First-principles data

Q: What does DFT (PBEsol) give for tetragonal AuNbZr<sub>2</sub> [P4/mmm, tetragonal]?
A: The formation enthalpy is -0.31 eV per atom.

Q: What does DFT-LDA give for K2HgCl4 [C2/m]?
A: The calculated band gap is 2.18 eV.

Task: estimate the HSE06 hybrid DFT result for triclinic SnKSe<sub>3</sub> [P-1, triclinic].
Answer: calculated band gap 1.80 eV

Task: estimate the r2SCAN meta-GGA result for tetragonal WNb<sub>2</sub> [I4/mmm, tetragonal].
Answer: bulk elastic modulus 213 GPa

Q: What does PBEsol+DMFT give for orthorhombic CuPdS<sub>2</sub> [Pmna, orthorhombic]?
A: The largest persistent d-electron local moment in the paramagnet is 0.032 μB, the highest instantaneous on-site magnetic moment of the d electrons is 0.842 μB and the quasiparticle mass enhancement is 1.036.

Q: What does DFT (PBEsol) give for Cs2GeTe4Zn [I-42m]?
A: The bulk elastic modulus is 18 GPa.

Task: estimate the HSE06 hybrid DFT result for orthorhombic Ni<sub>2</sub>Sc<sub>3</sub>Hf [Fmm2, orthorhombic].
Answer: mean atomic volume 18.9 Å^3/atom

Task: estimate the DFT (PBEsol) result for trigonal ordered InP<sub>0.75</sub>Sb<sub>0.25</sub> [P3m1, trigonal].
Answer: bulk elastic modulus 58 GPa

As measured, unstrained SnS (orthorhombic puckered-layer (Pmcn), Pnma) has a smallest direct gap of 1.28 eV (300 K, polarized reflection/transmission).
Task: estimate the QSGW result for alpha-SnS [Pnma] (-1.5% biaxial strain in the (001) plane).
Answer: calculated smallest valence-to-conduction band gap at the same k-point 1.728 eV

Task: estimate the BEEF-vdW result for trigonal ordered Si<sub>0.5</sub>Ge<sub>0.5</sub> [P-3m1, trigonal] (-0.75% (0001) biaxial strain).
Answer: mean atomic volume 21.8 Å^3/atom

Task: estimate the HSE06 hybrid DFT result for NbAl [Cm].
Answer: DOS within ~0.2 eV of E<sub>F</sub> 0.380 states/eV per atom

Q: What does DFT (PBEsol) give for trigonal Al<sub>2</sub>MoHf<sub>3</sub> [P-3m1, trigonal]?
A: The formation enthalpy is -0.32 eV per atom.

As measured, AlLaO3 (R-3c) has a volume of 11.05 Å³/atom (diffraction).
Task: estimate the r2SCAN meta-GGA result for rhombohedral AlLaO<sub>3</sub>.
Answer: mean atomic volume 10.9 Å^3/atom

Task: estimate the DFT-LDA result for orthorhombic Ir<sub>2</sub>MoZr<sub>3</sub> [Cmmm, orthorhombic].
Answer: DOS within ~0.2 eV of E<sub>F</sub> 0.480 states/eV per atom

Q: What does HSE06+D3 give for IBr [Cmcm] (on the lattice of ICl)?
A: The calculated smallest valence-to-conduction band gap at the same k-point is 2.735 eV.

Q: What does AM05 give for tetragonal Co<sub>5</sub>NbTi<sub>4</sub> [P4/mmm, tetragonal]?
A: The magnetic moment per atom is 0.34 μB per atom.

Q: What does r2SCAN+SOC give for hexagonal Al<sub>3</sub>CdY<sub>3</sub>Ge<sub>2</sub> [P-62m, hexagonal]?
A: The DOS within ~0.2 eV of E<sub>F</sub> is 0.336 states/eV per atom.

Task: estimate the DFT (PBEsol) result for monoclinic HgAg<sub>2</sub>SiSe<sub>3</sub>Te [Cm, monoclinic] (+1.5% (001) biaxial strain, out-of-plane dimension fixed) (remark: without LO-TO splitting).
Answer: highest optical phonon frequency at Γ 376 cm⁻¹

Task: estimate the DFT (PBEsol) result for trigonal NbHfSi<sub>2</sub>C<sub>4</sub> [P3m1, trigonal] (-0.75% (0001) biaxial strain).
Answer: mean atomic volume 12.4 Å^3/atom

Q: What does rVV10 give for rhombohedral PtTe [R-3m, rhombohedral]?
A: The DOS within ~0.2 eV of E<sub>F</sub> is 0.514 states/eV per atom and the average band velocity magnitude at E<sub>F</sub> is 7.335 10⁵ m/s.

Task: estimate the WC result for monoclinic Al<sub>6</sub>Ti<sub>3</sub>ZrHf<sub>2</sub> [C2/m, monoclinic] (remark: doubtful: it includes the strain energy of another functional's geometry).
Answer: formation enthalpy -0.40 eV per atom

Task: estimate the HSE06 hybrid DFT result for rhombohedral ordered CaS<sub>0.5</sub>Te<sub>0.5</sub> [R-3m, rhombohedral].
Answer: calculated smallest valence-to-conduction band gap at the same k-point 3.148 eV

Q: What does DFT (PBEsol) give for hexagonal ordered NaSe<sub>0.5</sub>S<sub>0.5</sub> [P6<sub>3</sub>mc, hexagonal] (remark: doubtful)?
A: The average high-frequency dielectric constant is 5.299 and the static refractive index n(0) averaged over directions is 2.302.

Task: estimate the WC result for cubic Cu<sub>2</sub>Sr [Fd-3m, cubic].
Answer: calculated band gap 0.00 eV